Calculated properties

PBEsol+D3(BJ) run on InGaAlP3 (space group Imm2), on the lattice of InGaAlAs3 finished: harmonic average of the effective mass of holes over crystal directions = 0.165 m0
SCAN run on hafnium titanate (HfTiO4) (space group I-4m2), +0.5% biaxial strain in the (110) plane (remark: doubtful) finished: harmonic average of the effective mass of holes over crystal directions = 2.529 m0
GLLB-SC run on Sn3SiGe5C9 (space group P31m), +1% biaxial strain in the (0001) plane finished: harmonic average of the effective mass of holes over crystal directions = 0.374 m0
PBEsol run on GaScAl2O6 (space group Imm2) (remark: doubtful) finished: harmonic average of the effective mass of holes over crystal directions = 1.350 m0
rSCAN run on LiScSe2 (space group Imma) finished: harmonic average of the effective mass of holes over crystal directions = 0.398 m0
r2SCAN run on Zn3SeTe2 (space group P3m1) finished: harmonic average of the effective mass of holes over crystal directions = 0.300 m0
LDA run on MnSO4 (space group Cmcm), +1.5% biaxial strain in the (100) plane, other dimensions held finished: harmonic average of the effective mass of holes over crystal directions = 1.232 m0, largest on-site spin moment = 4.835 μB [expt.: unstrained MnSO4 (Cmcm): ordered moment = 4.8 μB (for Mn, 4.2 K, neutron powder diffraction)]
LDA run on TaVO5 (space group Pm) finished: harmonic average of the effective mass of holes over crystal directions = 1.837 m0
GLLB-SC run on Li5SbO5 (space group C2/m), -3% uniaxial strain along [001] (remark: doubtful) finished: harmonic average of the effective mass of holes over crystal directions = 1.387 m0
vdW-DF-cx run on SnGeO4 (space group Pmn21), -1% biaxial strain in the (010) plane finished: harmonic average of the effective mass of holes over crystal directions = 1.848 m0, E_strained − E_unstrained = 1.070 meV per atom, avg. in-plane stress (+ = tension) = -1.937 GPa
PBEsol run on NaInO2 (space group R-3m), +0.8% biaxial strain in the (0001) plane (remark: doubtful) finished: harmonic average of the effective mass of holes over crystal directions = 1.580 m0
LDA run on GaAl3N4 (space group P3m1) finished: harmonic average of the effective mass of holes over crystal directions = 0.712 m0
PBE run on SnSi7C8 (space group Pm), +2.25% shear strain between [010] and [001] finished: harmonic average of the effective mass of holes over crystal directions = 0.672 m0, E_strained − E_unstrained = 2.407 meV per atom, σ_shear = 3.071 GPa
PBEsol run on BYNO (Ba2YNbO6) (space group Fm-3m) (remark: doubtful) finished: harmonic average of the effective mass of holes over crystal directions = 1.407 m0
LDA run on Cs2Pt3S2Se2 (space group Fmm2), +3% uniaxial strain along [100], other dimensions held finished: harmonic average of the effective mass of holes over crystal directions = 1.122 m0
PBEsol run on YInGaN3 (space group C2/m), on the lattice of YInAlN3 finished: harmonic average of the effective mass of holes over crystal directions = 0.637 m0